| compound | symmetry | case | functional | remark | result | observed |
|---|---|---|---|---|---|---|
| ordered Ge0.5Si0.5O2 | R-3m | - | GGA-PBE | doubtful | lattice constant c 26.76 Å | - |
| 1T-SnSe2 | P-3m1 | at 4 GPa | PBE+D3(BJ) | doubtful | lattice constant c 5.615 Å | SnSe2 (P-3m1) at ambient pressure: a = 3.807, c = 6.128 Å (diffraction) |
| RuCoNi2Si8 | P4mm | (100) plane strained biaxially by -4.5% | GGA-PBEsol | - | lattice constant c 10.53 Å; D_calc 5.491 g cm⁻³; nearest-neighbor distance averaged over all atoms 2.266 Å; shortest bond length from Co to its first coordination sphere 2.208 Å; longest center-to-vertex distance in the Co coordination polyhedron 2.336 Å; out-of-plane strain ε_⊥ for the (100) orientation 4.629 % | - |
| Ba2NdSbO6 | R-3 | -3.6% uniaxial deformation along [0001] | GGA-PBEsol | - | lattice constant c 14.16 Å | - |
| ZrMoS4 | P-6m2 | -1.5% uniaxial deformation along [11-20] | PBE+D3(BJ) | - | lattice constant c 12.03 Å; D_calc 4.555 g cm⁻³; nearest-neighbor distance averaged over all atoms 2.475 Å; shortest bond length from Zr to its first coordination sphere 2.516 Å; longest center-to-vertex distance in the Zr coordination polyhedron 2.523 Å; ⟨ε_⊥⟩ 0.380 % | - |
| tetragonal silver(II) oxide | - | (100) plane strained biaxially by +1.5% | GGA-PBEsol | - | lattice constant c 9.372 Å; D_calc 7.742 g cm⁻³; nearest-neighbor distance averaged over all atoms 2.043 Å; shortest bond length from O to its first coordination sphere 2.025 Å; longest center-to-vertex distance in the O coordination polyhedron 2.092 Å; out-of-plane strain ε_⊥ for the (100) orientation -2.019 % | unstrained AgO (P21/c): density 7.5 g/cm³ (298 K); unstrained AgO (tetragonal, I41/a): a = 6.833, c = 9.122 Å (neutron powder diffraction) |
| KPCO | R3m | - | GGA-PBEsol | doubtful | lattice constant c 15.96 Å | - |
| VTaC2 | P-6 | (11-20) plane strained biaxially by +2.4% | GGA-PBE | - | lattice constant c 6.024 Å; D_calc 9.541 g cm⁻³; nearest-neighbor distance averaged over all atoms 2.075 Å; shortest bond length from Ta to its first coordination sphere 2.128 Å; longest center-to-vertex distance in the Ta coordination polyhedron 2.313 Å; out-of-plane strain ε_⊥ for the (11-20) orientation -3.490 % | - |
| Ta5N6 | P63/mcm | +1.6% uniaxial strain along [11-20] | GGA-PBE | - | lattice constant c 10.41 Å; D_calc 13.22 g cm⁻³; nearest-neighbor distance averaged over all atoms 2.153 Å; shortest bond length from Ta to its first coordination sphere 2.135 Å; longest center-to-vertex distance in the Ta coordination polyhedron 2.218 Å; ⟨ε_⊥⟩ -0.393 % | unstrained Ta5N6 (hexagonal, P63/mcm): a = 5.16, c = 10.27 Å (X-ray and neutron diffraction) |
| In6WO12 | R-3 | -0.5% uniaxial strain along [1-100] | r²SCAN | - | lattice constant c 8.984 Å; D_calc 7.518 g cm⁻³; nearest-neighbor distance averaged over all atoms 2.023 Å; shortest bond length from O to its first coordination sphere 1.930 Å; longest center-to-vertex distance in the O coordination polyhedron 2.260 Å; ⟨ε_⊥⟩ 0.170 % | unstrained In6WO12 (R-3): a = 9.494, c = 8.952 Å |
| GeSi4 | R-3m | -1.5% uniaxial strain along [1-100] | GGA-PBE | - | lattice constant c 47.87 Å; D_calc 2.950 g cm⁻³; nearest-neighbor distance averaged over all atoms 2.368 Å; shortest bond length from Ge to its first coordination sphere 2.384 Å; longest center-to-vertex distance in the Ge coordination polyhedron 2.482 Å; ⟨ε_⊥⟩ 0.302 % | - |
| potassium tetrachloropalladate(II) | P4/mmm | (100) plane strained biaxially by +2.4% | r²SCAN | - | lattice constant c 4.175 Å; D_calc 2.566 g cm⁻³; nearest-neighbor distance averaged over all atoms 2.592 Å; shortest bond length from K to its first coordination sphere 3.254 Å; longest center-to-vertex distance in the K coordination polyhedron 3.296 Å; out-of-plane strain ε_⊥ for the (100) orientation -0.895 % | unstrained K2PdCl4 (P4/mmm): a = 7.075, c = 4.112 Å (X-ray diffraction), density 2.67 g/cm³ (flotation) |
| ordered AlAs0.5P0.5 | R3m | (11-20) plane strained biaxially by +1% | GGA-PBEsol | - | lattice constant c 39.01 Å; D_calc 3.022 g cm⁻³; nearest-neighbor distance averaged over all atoms 2.408 Å; shortest bond length from P to its first coordination sphere 2.386 Å; longest center-to-vertex distance in the P coordination polyhedron 2.415 Å; out-of-plane strain ε_⊥ for the (11-20) orientation -0.618 % | - |
| boron nitride | P63/mmc | (0001) plane strained biaxially by +2% | rVV10 | doubtful | lattice constant c 6.711 Å | unstrained BN (hexagonal, graphite-like (B12), P63/mmc): a = 2.51, c = 6.69 Å |
| tetragonal perovskite barium titanate | - | (100) plane strained biaxially by +1.5% | GGA-PBEsol | - | lattice constant c 4.097 Å; D_calc 6.000 g cm⁻³; nearest-neighbor distance averaged over all atoms 2.085 Å; shortest bond length from O to its first coordination sphere 1.833 Å; longest center-to-vertex distance in the O coordination polyhedron 2.015 Å; out-of-plane strain ε_⊥ for the (100) orientation -0.986 % | unstrained BaTiO3 (tetragonal, P4mm): a = 3.98, c = 4.018 Å, density 6.06 g/cm³ (single crystal, 299 K) |
| LaOs3Si2 | P6/mmm | +2% uniaxial strain along [11-20] | GGA-PBEsol | - | lattice constant c 3.723 Å; D_calc 12.68 g cm⁻³; nearest-neighbor distance averaged over all atoms 2.576 Å; shortest bond length from La to its first coordination sphere 3.174 Å; longest center-to-vertex distance in the La coordination polyhedron 3.723 Å; ⟨ε_⊥⟩ -0.703 % | - |